Calculated properties

Q: What does HSE06 hybrid DFT give for the (100) surface of KLaTiO4 in P4/nmm (9.5 Å film)?
A: The theoretical smallest direct gap is 4.219 eV.
Measurements on bulk KLaTiO4 (P4/nmm) find a band gap of 4.09 eV (powder).

Task: estimate the r2SCAN meta-GGA result for ordered Mg0.5Zn0.5Se in R3m.
Answer: mean electron effective mass 0.16 m_e

Q: What does GGA-PBEsol give for a neutral Cs-on-K antisite defect (Cs_K) (next to 2 Br and 4 I) in ordered Cs0.25K0.5Rb0.25I0.5Br0.5 in I-4m2 (32-atom supercell, elemental reference states)?
A: The formation energy is -0.23 eV.

Q: What does SCAN give for a neutral vacancy on the Ge sublattice (V_Ge) in LaMn2Ge2 in I4/mmm (simulation box of 25 atoms)?
A: The density of states within about 0.4 eV of the Fermi level is 0.686 states/eV per atom, the spin polarisation near the Fermi level is -24.34 %, the net spin moment of the cell is 36.39 μB and the largest spin moment on one atom is 3.768 μB.

Q: What does r2SCAN meta-GGA give for the (311) surface of Mg in Fm-3m (6.8 Å film)?
A: The work function is 3.56 eV.
As measured, Mg (hcp, P63/mmc) has a work function of 3.66 eV.

Task: estimate the HSE06@PBE result for a (11-20)-oriented ordered ZnSe0.5Te0.5 surface in P3m1 (film thickness 8.3 Å).
Answer: theoretical smallest direct gap 2.791 eV
As measured, bulk ZnSe0.5Te0.5 (alloy, F-43m) has a band gap of 2.12 eV.

Task: estimate the r2SCAN meta-GGA result for a (100)-oriented slab of RuCoGeSi (with a thickness of about 14 Å, orientation given in the ordered crystal's own axes).
Answer: density of states within about 0.2 eV of the Fermi level 0.380 states/eV per atom, spin polarisation near the Fermi level -3.96 % and largest spin moment on one atom 1.021 μB

Q: What does HSE06@PBE give for a (110)-oriented rutile-type silica surface (film thickness 11.9 Å)?
A: The electron affinity is 3.25 eV.
In the lab, SiO2 (amorphous) shows an electron affinity of 0.9 eV (300 K, approximate).

Task: estimate the MACE-MPA-0+D3(BJ) (machine-learned potential) result for SrH4O3 in Pmc21.
Answer: volume 9.5 Å³/atom

Q: What does vdW-DF give for a (001)-oriented palladium monosilicide surface in Pmmn (film thickness 15.0 Å)?
A: The work function is 4.06 eV.

Task: estimate the r2SCAN meta-GGA result for TiIrSi2 in P21/m.
Answer: density of states within about 0.2 eV of the Fermi level 0.484 states/eV per atom

Task: estimate the vdW-DF-C09 result for YLuO3 in C2/m.
Answer: theoretical band gap 4.09 eV

Q: What does MACE-MPA-0 (machine-learned potential) give for ordered Li2Se0.75S0.25 in Pm-3m?
A: The bulk modulus is 34 GPa.

Q: What does GGA-PBE give for a Hg-for-Al substitution (Hg_Al) (site 1 of 2) in InGaAlAs3 in P1 (1-in-4 replacement)?
A: The lattice constant a is 4.191 Å, the lattice constant b is 7.210 Å, the lattice constant c is 11.14 Å, the mean distance from the doped site to its 4 nearest neighbours is 2.645 Å and the change in volume per atom is 1.713 %.

Task: estimate the optB88-vdW result for WAsBr in P63mc (remark: doubtful: it includes the strain energy of another functional's geometry).
Answer: formation energy -0.08 eV/atom

Task: estimate the GGA-PBE result for a neutral vacancy on the Te sublattice (V_Te) (site 2 of 2) in Be3CdS2Te2 in R3m (simulation box of 32 atoms).
Answer: mean outward shift of the defect site's first shell of neighbours -0.081 Å and largest shift of a host atom 0.227 Å

Task: estimate the RPBE result for WTeMo2O12 in P4 (remark: doubtful).
Answer: hole mass (harmonic mean over directions) 3.350 m_e

Task: estimate the PBE+D3(BJ) result for Ga substituting for Al (site 3 of 4) in Cu3Al5 in Pmm2 (20% Ga).
Answer: density of states within about 0.4 eV of the Fermi level 0.326 states/eV per atom

Q: What does PW91 give for a (11-20)-oriented ordered Mg0.5Hg0.5S surface in R3m (film thickness 8.3 Å)?
A: The ionization energy is 6.18 eV.

Task: estimate the PET-OMat-S (machine-learned potential) result for RhNiAl2 in P4/mmm (remark: without LO-TO splitting).
Answer: highest zone-center phonon frequency 387 cm-1

Q: What does DFT-LDA give for Cd2Zr2P3Cl3 in C2/m (remark: doubtful: it includes the strain energy of another functional's geometry)?
A: The formation energy is -0.84 eV/atom.

Task: estimate the PBE+U result for the (0001) surface of geikielite (MgTiO3) in R-3 (18.5 Å film).
Answer: electron affinity 1.64 eV

Task: estimate the PET-OMAD-S (machine-learned potential) result for a Ge-for-In substitution (Ge_In) in ordered Sc0.75In0.25N in R-3m (1-in-4 replacement).
Answer: substitution energy 0.42 eV

Q: What does rev-vdW-DF2 give for a Sb-for-Se substitution (Sb_Se) (site 2 of 5) in Se5S in P1 (x_Sb = 4%)?
A: The lattice constant b is 6.418 Å, the lattice constant c is 6.603 Å, the mean distance from the doped site to its 2 nearest neighbours is 2.684 Å and the change in volume per atom is 0.117 %.